Calculated properties

At the PET-MAD-S 1.6 (machine-learned potential) level, Al6N5Sb (space group P3m1) shows a volume per atom of 13 Å³/atom.

According to PBE+D3(BJ), monoclinic In8TeSSe6 (space group #8) ((100) in-plane biaxial strain of +0.8%) has a volume per atom of 30 Å³/atom.

Experiment gives unstrained EuIn2As2 (P63/mmc) a volume of 27.42 Å³/atom (90 K, diffraction). According to PBEsol, hexagonal EuIn2As2 (space group #194) (-1% [1-100] uniaxial strain) has a volume per atom of 27 Å³/atom.

At the PBEsol level, tetragonal YScInN3 (space group #107) shows a volume per atom of 13 Å³/atom.

Measurements on AlN (P63mc) find a volume of 10.43 Å³/atom (diffraction). At the MEAM (force field) level, wurtzite aluminum nitride (space group #186) shows a volume per atom of 10 Å³/atom.

At the rev-vdW-DF2 level, PbSn2O3 (space group P4/nmm) (+1.5% uniaxial strain along [001]) shows a volume per atom of 19 Å³/atom.

At the PET-MAD-S 1.6 (machine-learned potential) level, orthorhombic lutetium niobate (space group #65) (P = 1.5 GPa) shows a volume per atom of 13 Å³/atom.

According to PBEsol, tetragonal HfMoN2 (space group #123) has a volume per atom of 11 Å³/atom.